DFT results

wurtzite MgSe (P63mc)
functional: evGW0@PBEsol
computed band gap: 4.28 eV
lab value: MgSe (zincblende, F-43m): band gap 4.0 eV

sodium strontium osmium oxide (Na2SrOsO6) (Fm-3m, no. 225)
functional: MN15-L
computed band gap: 1.04 eV

Ba3HfTiSnO9 (P3m1, no. 156)
functional: PBE0+SOC
computed band gap: 5.33 eV

TiRuIrGa intermetallic (F-43m, no. 216)
functional: rSCAN
computed band gap: 0.00 eV

indium gallium antimonide (In5GaSb6) (C222, no. 21)
functional: PBE0
computed band gap: 0.80 eV

zinc-blende magnesium telluride
functional: DD-PBE0
computed band gap: 3.61 eV
lab value: band gap 3.6 eV

Ba2Mg2P2O (P63/mmc)
functional: N12-SX
computed band gap: 1.86 eV

MoRhAg (Imm2)
functional: WC
computed band gap: 0.00 eV

BaLa2Pt (R3m)
functional: r²SCAN
computed band gap: 0.00 eV

Cu3Au-type NbIr3, +1.5% biaxial strain in the (001) plane
functional: HSE
computed band gap: 0.00 eV

SnSi2C (R3m, no. 160)
functional: HSE03
computed band gap: 0.19 eV

CuPt-ordered Ga2PAs (R3m), +0.5% biaxial strain in the (0001) plane
functional: MS0
computed band gap: 1.35 eV
lab value: unstrained Ga2PAs (alloy, F-43m): band gap 2.0 eV (300 K)

Be3ZnSe4 (P-43m), at 2.5 GPa
functional: DD-RSH-CAM
computed band gap: 3.96 eV

Ca2HfNbN4 (P2/m)
functional: BEEF-vdW
computed band gap: 0.00 eV

Mg2STe (R3m, no. 160)
functional: GW (G0W0@r²SCAN)
computed band gap: 3.09 eV

InAlAsP (P-4m2)
functional: LDA
computed band gap: 0.82 eV